Calculated properties

- Ag (space group R-3m), at 4 gigapascals: r2SCAN meta-GGA density of states within about 0.2 eV of the Fermi energy 0.265 states/eV per atom, Fermi-surface average of vF 13.66 10⁵ m/s
- CrTi₂VC₄ (space group C2/m), ε_biax = -1.6% in the (100) plane: DFT (PBEsol) average volume per atom 8.9 A^3/atom
- HfZrSnTe₆ (space group P3m1): r²SCAN+D3(BJ) average volume per atom 31.6 A^3/atom
- CePd₂Ge₂ (space group I4/mmm), at 8 gigapascals: DFT-LDA density of states within about 0.2 eV of the Fermi energy 1.308 states/eV per atom
- WMo₃S₈ (space group Cm), uniaxial [001] strain of +1.5%: rev-vdW-DF2 theoretical band gap 0.76 eV
- Co₃Ni₄Cu (space group P3m1): MACE-MPA-0 (machine-learned potential) (remark: without LO-TO splitting) highest phonon wavenumber at q = 0 (without LO–TO splitting) 274 cm^-1
- MnZnTe2 (space group P-4m2): DFT (PBEsol) (remark: not the ground state; doubtful: it includes the strain energy of another functional's geometry) ΔE (vs. Pnnm phase) -86.68 meV per atom
- Ba₂Si₃Ge (space group C222): DFT (PBEsol) calculated density 4.684 g/cc, average distance from each atom to its closest neighbor 2.681 Å, lattice constant a 6.559 Å, unit cell dimension b 14.21 Å, lattice parameter c 6.564 Å
- ReWS2Se2 (space group P3m1), at 6 GPa: PBE+D3(BJ) relative volume change -7.769 %
- Li3SbO4 (space group Pmn21): HSE06 hybrid DFT theoretical Eg^dir 4.383 eV
- TiMoS₂Se₂ (space group P3m1), ε_biax = +3% in the (0001) plane: rVV10 lattice constant a 3.463 Å, lattice parameter c 12.38 Å, calculated density 4.724 g/cc, average distance from each atom to its closest neighbor 2.516 Å, min. S–1NN distance 2.445 Å, maximum first-shell S–neighbour separation r_max 2.486 Å
- WS₂, freestanding sheet: WC conduction band minimum below the vacuum level 3.83 eV
- CsSb2Se6 (space group Fd-3m): DFT (PBE) lattice constant a 13.59 Å, calculated density 4.499 g/cc, average distance from each atom to its closest neighbor 2.832 Å, min. Se–1NN distance 2.703 Å, maximum first-shell Se–neighbour separation r_max 2.703 Å
- TaMnRuAl (space group F-43m), ε_biax = -1% in the (001) plane: DFT (PBE) net magnetic moment μ 0.24 Bohr magnetons per atom
- L12 AuCu₃: r2SCAN meta-GGA average volume per atom 13.1 A^3/atom [experiment: volume = 13.08 Å³/atom (diffraction)]
- Nb₂S₃Se (space group P3m1): PBE+D3(BJ) (remark: doubtful) density of states within about 0.4 eV of the Fermi energy 0.690 states/eV per atom
- stannite-type Cu₂ZnSnSe₄, ε_biax = -0.8% in the (001) plane: DFT (PBEsol) strain perpendicular to the (001) plane 1.028 %
- PtAgIr3 (space group R3m): DFT (PBE) calculated density 19.17 g/cc, average distance from each atom to its closest neighbor 2.724 Å, lattice constant a 2.770 Å, lattice parameter c 34.40 Å, average distance from the Ir site to its 12 nearest neighbors 2.773 Å
- LiPdGa2 (space group Fm-3m), +1.6% biaxial strain in the (001) plane: DFT (PBEsol) theoretical band gap 0.00 eV
- CdZn₃Te₄ (space group P-4m2): PET-MAD-S 1.6 (machine-learned potential) average volume per atom 30.1 A^3/atom
- Mn₄Sn₂CN (space group P-3m1): DFT (PBEsol) formation energy from the elements -0.09 eV/atom
- VNiSi (space group F-43m): DFT (PBEsol) net magnetic moment μ 0.31 Bohr magnetons per atom
- H2NiO2 (space group P-3m1): rVV10 average volume per atom 7.8 A^3/atom [experiment: volume = 7.80 Å³/atom (293 K, diffraction)]
- ZrSnS₃Se (space group P3m1): PBE+D3(BJ) calculated density 4.722 g/cc, average distance from each atom to its closest neighbor 2.620 Å, lattice constant a 3.595 Å, lattice parameter c 12.10 Å, average distance from the Zr site to its 6 nearest neighbors 2.638 Å